Computed values

Within r²SCAN+U, KFe4Si3O12 [#1] is found to have an enthalpy of formation of -2.3 eV atom⁻¹. Sc2Ti2O7 [#227] was studied in r²SCAN, where its enthalpy of formation equals -3.5 eV atom⁻¹. Th2CN [#166] was studied in r²SCAN, where its enthalpy of formation equals -1.1 eV atom⁻¹. LaAuSb2 [#129] (NSP calculation) was studied in r²SCAN+rVV10, where its enthalpy of formation equals -0.9 eV atom⁻¹. Ca3Mn3N5 [#2] was studied in r²SCAN, where its enthalpy of formation equals -0.9 eV atom⁻¹. Within r²SCAN, Ho4PdGa12 [Im-3m] is found to have an enthalpy of formation of -0.6 eV atom⁻¹. Cr5B2P [#140] was studied in PBEsol, where its enthalpy of formation equals -0.5 eV atom⁻¹. Within vdW-DF-cx, InGeSe [R-3m] is found to have an enthalpy of formation of -0.3 eV atom⁻¹. NaSi3BO8 [P-1] was studied in r²SCAN+rVV10, where its enthalpy of formation equals -2.9 eV atom⁻¹. BiMnO3 [#62] was studied in r²SCAN, where its enthalpy of formation equals -1.7 eV atom⁻¹. CaRu2Ge2 [#139] was studied in r²SCAN, where its enthalpy of formation equals -0.6 eV atom⁻¹. Within r²SCAN, NiHg4 [Im-3m] is found to have an enthalpy of formation of 0.0 eV atom⁻¹. As measured, it has a formation enthalpy of -2.4 kcal/mol. Within HSE06, normal spinel CoGa2O4 is found to have an enthalpy of formation of -1.9 eV atom⁻¹. Within r²SCAN, ye'elimite (Ca4Al6O12(SO4)) [#217] is found to have an enthalpy of formation of -3.1 eV atom⁻¹. Experiment gives Ca4Al6O12(SO4) (mainly orthorhombic ye'elimite with minor cubic polymorph, Pcc2) a formation enthalpy of -8524 kJ/mol (powder, 298.15 K). RaCoF6 [R-3m] was studied in r²SCAN+U, where its enthalpy of formation equals -2.8 eV atom⁻¹. Within r²SCAN, LaIr2O6 [P-31m] is found to have an enthalpy of formation of -1.7 eV atom⁻¹. orthorhombic perovskite BiInO3 [#33] was studied in r²SCAN, where its enthalpy of formation equals -1.5 eV atom⁻¹. Within r²SCAN, ZrVFe [#38] is found to have an enthalpy of formation of -0.1 eV atom⁻¹. Within r²SCAN, TaNi4Ir [#216] is found to have an enthalpy of formation of -0.3 eV atom⁻¹. perovskite NaSbO3 was studied in r²SCAN, where its enthalpy of formation equals -1.7 eV atom⁻¹. Within r²SCAN, Ca2(O2)F2 [Cmce] is found to have an enthalpy of formation of -3.1 eV atom⁻¹. Within r²SCAN+U, kusachiite (Bi2CuO4) is found to have an enthalpy of formation of -1.2 eV atom⁻¹. TaNiTe5 [#63] was studied in r²SCAN+rVV10, where its enthalpy of formation equals -0.3 eV atom⁻¹. Within r²SCAN, Co3CdN [#221] is found to have an enthalpy of formation of 0.1 eV atom⁻¹. K2AgF4 [P21/c] was studied in r²SCAN, where its enthalpy of formation equals -2.3 eV atom⁻¹. Within r²SCAN+U+rVV10, K2Cu(SeO4)2·6H2O [P21/c] is found to have an enthalpy of formation of -1.2 eV atom⁻¹. columbite MgNb2O6 was studied in HSE06, where its enthalpy of formation equals -2.8 eV atom⁻¹. When it is measured, the formation enthalpy is -2576 kJ/mol (powder, DSC heat of reaction of MgO with Nb2O5). Within r²SCAN, C15 CaNi2 [#227] is found to have an enthalpy of formation of -0.1 eV atom⁻¹. Within r²SCAN+rVV10, Ca2Sb [#139] is found to have an enthalpy of formation of -1.1 eV atom⁻¹. Within r²SCAN, kagome FeSn [#191] is found to have an enthalpy of formation of 0.1 eV atom⁻¹. Within r²SCAN, Li2CaGeSe4 [I-42m] is found to have an enthalpy of formation of -1.2 eV atom⁻¹. VNi15Sn4 [#123] was studied in r²SCAN, where its enthalpy of formation equals -0.1 eV atom⁻¹.